DFT results

[r²SCAN] strontium peroxide (SrO₂) in I4/mmm, no. 139, window: 60 400: dominant Raman peak position (60–400 cm⁻¹ window) = 114 cm-1, Raman efficiency of the most intense line between 60 and 400 cm⁻¹ = 195.3 10⁻⁹ per cm and steradian, Raman efficiency summed over all non-longitudinal modes between 60 and 400 cm⁻¹ = 195.3 10⁻⁹ per cm and steradian, area of the strongest Raman peak at 60–400 cm⁻¹ normalized to the total area above 50 cm⁻¹ (LO phonons omitted) = 59 %, frequency of the highest optical mode at q = 0 neglecting LO–TO splitting = 928 cm-1 [measured: highest zone-centre phonon = 865 cm⁻¹ (powder, Raman)]